Calculated properties

Crystal  Space group  Case  observed  Functional  Remark  Calculated bandgap energy [eV]
Ta2O5  I4/mmm  -  Ta2O5 (phase not stated): band gap 3.85 eV (crystalline)  DFT-HSE06  -  3.02
Ca1 Cl6 La1 Na1  P312  -  -  HSE06@PBE  doubtful  8.11
Al2 In4 P5 Sb1  Pm  -4.5% strain along [001], no Poisson relaxation  -  HSE06@PBE  -  1.25
Co1 Ni1 Si2  Pmn2₁  -  -  WC  -  0.00
Ag2 Ca1 Ge1 O4  I-42m  -  -  PBE0@PBE  -  2.70
Al3 Ga1 N4  P3m1  -  Al3 Ga1 N4 (alloy, P63mc): band gap 5.2 eV (film, doped, 295 K, photoluminescence)  HSE06@PBE  -  4.71
O4 Si1 Sn1  F-43m  -  -  AM05  -  2.46
C  R-3m  [11-20] axis strained uniaxially by +1%  C (diamond, Fd-3m): band gap 5.47 eV (undoped)  r2SCANh  -  0.00